We ran DD-r²SCANH on Na₂MgH₄ in I4/mmm and found that its theoretical bandgap is 6.1 eV.

We ran r²SCAN+rVV10 on Bi₂O₂(TeO₃) in Cm and found that its volume is 17 Å3/atom. Experiment gives Bi2O2(TeO3) (Aem2) a volume of 16.48 Å³/atom (diffraction).

We ran r2SCAN meta-GGA on YSbS in P4/nmm and found that its formation energy is -1.6 eV atom⁻¹.

We ran r2SCAN meta-GGA on Mg₂IrSi in P6₃/mmc and found that its theoretical bandgap is 0.0 eV.

We ran r2SCAN meta-GGA on Na₁₁Te₄F₃ in I4mm and found that its net spin moment is 0.0 μB/atom.

When LiMg₂In in I4/mmm (wavelength: 250, thickness: 10) is calculated with DFT (PBE), the minimum plasma energy over polarizations is 6.14 eV, the first plasmon energy is 10.74 eV, the L* is 91 and the hyperbolic bandwidth is 0.00 eV.

When SrCrMoS4 in Pm is calculated with r²SCAN+rVV10, the formation energy is -1.3 eV atom⁻¹.

When CaY₂C₆ in C2/m (compare: mixture) is calculated with LDA against the same mixture, the LDA energy relative to the mixture of competing phases is 126 meV atom⁻¹.

When WI6 in R-3 is calculated with HSE06 hybrid DFT, the theoretical bandgap is 0.1 eV.

We ran r2SCAN meta-GGA on Zn₂TlSb₂ in I4cm and found that its crystal density is 7.30 g/cm3, its E_compound − E_competing phases is 36 meV atom⁻¹, its cohesive energy is 2.06 eV atom⁻¹ and its DOS(E_F) is 0.50 per eV per atom.

We ran r²SCAN+rVV10 on diindium sulfide (In₂S) in P-3m1 and found that its crystal density is 5.85 g/cm3, its E_compound − E_competing phases is 83 meV atom⁻¹, its cohesive energy is 3.18 eV atom⁻¹ and its DOS(E_F) is 0.29 per eV per atom. Experimentally, In2S (phase not stated) has a density of 5.87 g/cm³.

When Zr₂MoCd in P4/mmm is calculated with r²SCAN+rVV10, the volume is 20 Å3/atom.

We ran phonons alone in r²SCAN, at 300 K on LuCdIn₂ in P4/mmm and found that its electron mean free path λ at 300 K (r2SCAN) is 17.3 nm.

We ran r2SCAN meta-GGA on NaCrGeS4 in Pm and found that its volume is 21 Å3/atom.

We ran r2SCAN meta-GGA on barium metaantimonate (BaSb₂O₆) in P-31m and found that its volume is 16 Å3/atom. In experiments on it, the volume is 15.59 Å³/atom (294 K, diffraction).

When LiPmCu₂As₂ in P-3m1 is calculated with a constant relaxation time in r²SCAN with spin-orbit coupling, the Seebeck coefficient S at 300 K and zero doping is -5 uV/K, the Seebeck coefficient at 300 K and an electron concentration of 10²⁰ cm⁻³ in the constant relaxation time approximation is -6 uV/K and the Seebeck coefficient at 300 K and a hole concentration of 10²⁰ cm⁻³ in the constant relaxation time approximation is -2 uV/K.

We ran r²SCAN+rVV10 on PtSeS in R3m and found that its crystal density is 8.01 g/cm3 and its cohesive energy is 4.39 eV atom⁻¹.

We ran r²SCAN, averaged at 300 K on γ-gallium monoselenide in R3m and found that its mean hole effective mass m_h* is 0.50 m₀. In experiments on GaSe (phase not stated), the hole mass is 0.5 m_e (density-of-states, approximate value, p-type, Hall constant).

We ran r²SCAN+rVV10 on Ag₂ZnCl₄ in Pmn2₁ and found that its crystal density is 4.19 g/cm3, its E_compound − E_competing phases is 36 meV atom⁻¹ and its cohesive energy is 2.85 eV atom⁻¹.

We ran rev-vdW-DF2 on MgGaF₃ in Pm-3m and found that its volume is 13 Å3/atom.

When Rh2O3 in Pbcn is calculated with r2SCAN meta-GGA, the bulk modulus K is 263 GPa.

When NaNbBr₂Cl₆ in P-1 (gap: HSE06, wavelength: 633, thickness: 500) is calculated with r²SCAN with independent particles and HSE06's gap, at 633 nm, the refractive index at 633 nm (for photon energies below the direct gap) is 2.20 and the optical birefringence at λ = 633 nm (provided ħω is below the direct bandgap) is 0.534.

When NaNbB₂O₆ in R-3 (temperature: 300, grain: 20) is calculated with Boltzmann equation in PET-MAD, on a structure that the potential relaxed and DFT didn't, the average κ_L at 300 K (MLIP, BTE) is 5.15 W/m-K, the BTE-calculated κ_latt in the direction of easiest heat flow at 300 K (ML interatomic potential) is 6.63 W/m-K, the LTC in the most thermally resistive direction at 300 K from the phonon Boltzmann equation with MLIP force constants is 2.19 W/m-K, the ratio of κ_L along the most conductive direction to that along the least conductive at 300 K (Boltzmann transport, ML interatomic potential) is 3.03, the MLIP-BTE average κ_lat at 300 K with no isotope scattering is 5.21 W/m-K and the mean ratio of phonon linewidth to phonon frequency at 300 K from the Boltzmann equation with MLIP force constants is 2.8 %.

When Th₂ScB₆C₃ in P6/mmm is calculated with r²SCAN, from the optical spectrum, the Drude plasma frequency is 4.34 eV.